crystal & symmetry & system & theory & remark & result & observed \\
\hline
CdHg2S3 & Cm & - & PBEsol & - & lattice constant a 7.192 Å; lattice constant b 12.45 Å; lattice constant c 7.187 Å; density 6.675 g/cm³; mean distance to the nearest neighbour 2.537 Å; β of the conventional cell 109.5 ° & - \\
WZ GaAs & - & - & PBEsol & - & lattice constant a 3.990 Å; lattice constant c 6.577 Å; density 5.299 g/cm³; mean distance to the nearest neighbour 2.448 Å & a = 3.989, c = 6.564 Å (powder); GaAs (F-43m): density 5.31 g/cm³ (crystalline) \\
Pd-Ni compound PdNi3 & C2/m & +1.6% strain applied along the [001] axis & PBE & - & lattice constant a 8.104 Å; lattice constant b 3.628 Å; lattice constant c 7.422 Å; density 9.653 g/cm³; mean distance to the nearest neighbour 2.505 Å; shortest distance from Pd to its first shell of neighbours 2.550 Å & - \\
tin titanium carbide SnTiC2 & R-3m & (0001)-plane biaxial strain: -2.4% & PBEsol & - & lattice constant a 3.135 Å; lattice constant c 15.77 Å; density 7.078 g/cm³; mean distance to the nearest neighbour 2.212 Å; shortest distance from C to its first shell of neighbours 2.187 Å; longest distance from C to its first shell of neighbours 2.288 Å & - \\
Fe20B6Sn3 & Fm-3m & - & PBE & - & lattice constant a 10.83 Å & - \\
SmCr4Al8 & I4/mmm & - & PBE & - & lattice constant a 8.978 Å; lattice constant c 5.059 Å & - \\
HfNbN2 & P4/mmm & - & PBEsol & - & lattice constant a 3.138 Å; lattice constant c 4.440 Å; density 11.37 g/cm³; mean distance to the nearest neighbour 2.219 Å & - \\
Mo & Im-3m & - & PBEsol & - & lattice constant a 3.129 Å; density 10.40 g/cm³; mean distance to the nearest neighbour 2.710 Å & a = 3.147 Å (bcc, high-purity compact metal), density 10.22 g/cm³ (bcc, 293 K) \\
V7Co6B2C6 & P6/m & - & PBE & - & lattice constant a 9.125 Å; lattice constant c 2.831 Å & - \\
ordered W0.75Mo0.25O3 & I4mm & (001)-plane biaxial strain: -1% & PBEsol & - & lattice constant a 7.449 Å; lattice constant c 7.953 Å; density 6.317 g/cm³; mean distance to the nearest neighbour 1.816 Å; shortest distance from O to its first shell of neighbours 1.728 Å; longest distance from O to its first shell of neighbours 1.891 Å & - \\
Co-Ag-Al compound CoAgAl & I4mm & -0.8% strain applied along the [001] axis & PBE & - & lattice constant a 2.931 Å; lattice constant c 9.754 Å; density 7.682 g/cm³; mean distance to the nearest neighbour 2.517 Å; shortest distance from Al to its first shell of neighbours 2.397 Å; longest distance from Al to its first shell of neighbours 2.397 Å & - \\
AuCuSn2 & P-3m1 & -4.5% uniaxial strain along [1-100] & PBE & - & lattice constant a 4.198 Å; lattice constant c 5.367 Å; density 9.745 g/cm³; mean distance to the nearest neighbour 2.704 Å; shortest distance from Sn to its first shell of neighbours 2.725 Å; longest distance from Sn to its first shell of neighbours 2.873 Å & unstrained AuCuSn2 (P-3m1): a = 4.26, c = 5.269 Å (single crystal, X-ray diffraction) \\
ordered Sn0.5Si0.5O2 & C2 & (010)-plane biaxial strain: +2.4% & PBE & - & lattice constant a 9.362 Å; lattice constant b 5.208 Å; lattice constant c 9.395 Å; density 3.057 g/cm³; mean distance to the nearest neighbour 1.772 Å; shortest distance from Si to its first shell of neighbours 1.635 Å & - \\
alpha-cristobalite SiO2 & P41212 & - & PBEsol & - & lattice constant a 5.047 Å; lattice constant c 7.038 Å; density 2.226 g/cm³; mean distance to the nearest neighbour 1.620 Å & a = 4.973, c = 6.95 Å (low-cristobalite, X-ray diffraction), density 2.26 g/cm³ (cristobalite, X-ray density, phase in fly ash sintered at 1200 C, X-ray diffraction) \\
ordered Ge0.2Si0.8 & R3m & - & PBEsol & - & lattice constant a 3.873 Å; lattice constant c 47.41 Å; density 2.993 g/cm³; mean distance to the nearest neighbour 2.360 Å & - \\
Ti-Co compound TiCo & P-6m2 & - & PBEsol & - & lattice constant a 2.821 Å; lattice constant c 3.756 Å; density 6.851 g/cm³; mean distance to the nearest neighbour 2.486 Å & - \\
potassium yttrium copper sulfide KY2CuS4 & Cmcm & (001)-plane biaxial strain: -1% & PBEsol & - & lattice constant a 3.861 Å; lattice constant b 13.19 Å; lattice constant c 13.60 Å; density 3.919 g/cm³; mean distance to the nearest neighbour 2.545 Å; shortest distance from K to its first shell of neighbours 3.033 Å & KY2CuS4 (Cmcm): a = 3.947, b = 13.345, c = 13.668 Å (153 K, X-ray diffraction, on the paper's own axes) \\
InGaSb2 & P3m1 & - & PBEsol & - & lattice constant a 4.451 Å; lattice constant c 7.357 Å; density 5.630 g/cm³; mean distance to the nearest neighbour 2.698 Å & - \\
vanadium tungsten molybdenum sulfide V2WMoS8 & P-6m2 & -1% strain applied along the [1-100] axis & PBE+D3(BJ) & - & lattice constant a 3.124 Å; lattice constant c 23.70 Å; density 5.257 g/cm³; mean distance to the nearest neighbour 2.363 Å; shortest distance from S to its first shell of neighbours 2.333 Å; longest distance from S to its first shell of neighbours 2.405 Å & - \\
LiFeP2O7 & P21 & -3% uniaxial strain along [001] & PBE & not the ground state & lattice constant a 4.957 Å; lattice constant b 8.334 Å; lattice constant c 6.831 Å; density 2.929 g/cm³; mean distance to the nearest neighbour 1.612 Å; shortest distance from P to its first shell of neighbours 1.519 Å & LiFeP2O7 (P21): a = 4.823, b = 8.081, c = 6.942 Å (powder, diffraction, on the paper's own axes) \\
magnesium chromium oxide MgCr7O12 & Im-3 & - & PBE+U & - & lattice constant a 7.443 Å & - \\
GeSSe & P3m1 & -1% uniaxial strain along [11-20] & PBE+D3(BJ) & - & lattice constant a 3.504 Å; lattice constant c 11.76 Å; density 4.912 g/cm³; mean distance to the nearest neighbour 2.487 Å; shortest distance from S to its first shell of neighbours 2.434 Å; longest distance from S to its first shell of neighbours 2.457 Å & unstrained GeSSe (α): density 4 g/cm³ \\
TiRuO4 & P21/c & +3% biaxial strain in the (010) plane & PBE & - & lattice constant a 5.048 Å; lattice constant b 4.750 Å; lattice constant c 5.070 Å; density 5.819 g/cm³; mean distance to the nearest neighbour 1.987 Å; shortest distance from O to its first shell of neighbours 1.986 Å & - \\
hafnium nitride Hf2N & P42/mnm & pressure: 8 GPa & r²SCAN & - & lattice constant a 5.249 Å; lattice constant c 3.205 Å; density 13.95 g/cm³; mean distance to the nearest neighbour 2.191 Å; shortest distance from Hf to its first shell of neighbours 2.191 Å; longest distance from Hf to its first shell of neighbours 2.209 Å & - \\
barium lanthanum bismuth chloride BaLaBiCl8 & C2 & +1% strain applied along the [010] axis & PBEsol & - & lattice constant a 8.575 Å; lattice constant b 12.72 Å; lattice constant c 5.349 Å; density 4.498 g/cm³; mean distance to the nearest neighbour 2.864 Å; shortest distance from La to its first shell of neighbours 2.835 Å & - \\
Ti6CN5 & C2/m & - & r²SCAN & - & lattice constant a 5.213 Å; lattice constant b 9.026 Å; lattice constant c 5.213 Å; density 5.304 g/cm³; mean distance to the nearest neighbour 2.103 Å; β of the conventional cell 109.5 ° & - \\
B2 MnNi & Pm-3m & pressure: 5 GPa & PBEsol & - & lattice constant a 2.844 Å; density 8.201 g/cm³; mean distance to the nearest neighbour 2.463 Å; shortest distance from Mn to its first shell of neighbours 2.463 Å; longest distance from Mn to its first shell of neighbours 2.463 Å; change in volume -2.724 % & MnNi (Pm-3m) at ambient pressure: a = 2.98 Å (diffraction) \\
InAl5N6 & Cm & - & PBEsol & - & lattice constant a 16.59 Å; lattice constant b 3.169 Å; lattice constant c 5.119 Å; density 4.119 g/cm³; mean distance to the nearest neighbour 1.906 Å; β of the conventional cell 90.26 ° & - \\
barium tin titanium oxide Ba2SnTiO6 & Fm-3m & - & PBEsol & - & lattice constant a 8.117 Å; density 6.673 g/cm³; mean distance to the nearest neighbour 2.166 Å; shortest distance from Sn to its first shell of neighbours 2.082 Å; longest distance from Sn to its first shell of neighbours 2.082 Å & - \\
LaSrRbTeO6 & F-43m & pressure: 1.5 GPa & PBE & - & lattice constant a 8.586 Å; density 5.620 g/cm³; mean distance to the nearest neighbour 2.208 Å; shortest distance from Sr to its first shell of neighbours 3.042 Å; longest distance from Sr to its first shell of neighbours 3.042 Å; change in volume -1.271 % & - \\
Co3MoGeSi3 & R3 & - & PBEsol & - & lattice constant a 6.396 Å; lattice constant c 8.135 Å; density 7.425 g/cm³; mean distance to the nearest neighbour 2.322 Å & - \\
Ga2CdZn2GeO8 & Cm & -0.5% strain applied along the [010] axis & PBE & - & lattice constant a 17.72 Å; lattice constant b 3.183 Å; lattice constant c 5.821 Å; density 5.917 g/cm³; mean distance to the nearest neighbour 1.970 Å; shortest distance from Ga to its first shell of neighbours 1.864 Å & - \\